With DFT-PBEsol, we obtain for tetragonal Ga2NbTi2 (P4/mbm, No. 127) an elastic constant C33 of 148.1 GPa, an elastic constant C44 of 100.7 GPa, a Poisson's ratio (Hill average) of 0.300, a longitudinal speed of sound in a polycrystal of 5.827 km/s, a transverse speed of sound in a polycrystal of 3.114 km/s and an elastic Debye temperature of 411.0 K. With MACE-MPA-0 (machine-learned potential), we obtain for tetragonal CoIrFe4Ge2 (P-4m2, No. 115) a shear modulus (Hill average) of 68.99 GPa, a Young's modulus (Hill average) of 186.0 GPa, an elastic constant C11 of 323.5 GPa, an elastic constant C12 of 104.8 GPa, an elastic constant C13 of 181.0 GPa and an elastic constant C33 of 253.3 GPa. With AM05, we obtain for tetragonal MoCa2O5 (I4mm, No. 107) a mean electron mass of 3.92 m_e. Calculations on orthorhombic AgCs3Ge4 (Pmmn, No. 59) with DFT-PBEsol yield a theoretical band gap of 0.90 eV. Calculations on cubic AlFe (Pm-3m, No. 221) (biaxial ε∥ = -0.8%, (111) plane) with DFT-HSE06 yield a theoretical band gap of 0.00 eV. Experimentally, unstrained AlFe (Pm-3m) has a band gap of 0 eV (metallic, no gap). With HSE12+SOC, we obtain for trigonal Fe2Ti3Zr6Hf3Se4 (P31m, No. 157) (P = 1.5 GPa) a theoretical band gap of 0.00 eV. With DFT-r2SCAN, we obtain for tetragonal CdNiPtTi (I-4m2, No. 119) (cell parameters taken from TiPtNiZn) a mean distance to the nearest neighbour of 2.654 Å and a mean distance from the Cd site to its 12 nearest neighbours of 2.678 Å. Calculations on monoclinic Pd2Co (C2/m, No. 12) (antiferromagnetic order between adjacent (010) planes) with DFT-r2SCAN yield a volume of 14.0 Å³/atom. With DFT-PBEsol, we obtain for orthorhombic Ni2Co3IrRu2 (Pmmm, No. 47) ((001) plane strained biaxially by +1.5%, remaining dimensions unchanged) a density of states within about 0.2 eV of the Fermi level of 1.234 states/eV per atom, a spin polarisation near the Fermi level of -11.34 %, a largest spin moment on one atom of 1.633 μB and a mean in-plane stress, positive in tension of 8.311 GPa. Calculations on monoclinic NiCo8Pd2 (C2/m, No. 12) with DFT-r2SCAN yield a density of 9.660 g/cm³, a mean distance to the nearest neighbour of 2.437 Å, a lattice constant a of 12.91 Å, a lattice constant b of 3.639 Å, a lattice constant c of 5.624 Å and a β of the conventional cell of 104.8 °. Calculations on orthorhombic RhCo3Ru2 (Pmm2, No. 25) with DFT-r2SCAN (remark: doubtful: two programs disagree under PBEsol) yield a spin polarisation near the Fermi level of -32.93 %. With DFT-PBEsol, we obtain for tetragonal Mn2YbGe2 (I4/mmm, No. 139) ((001) plane strained biaxially by +1.6%, remaining dimensions unchanged) (remark: not the ground state; 4f moments left out) a net moment of 0.82 μB/atom.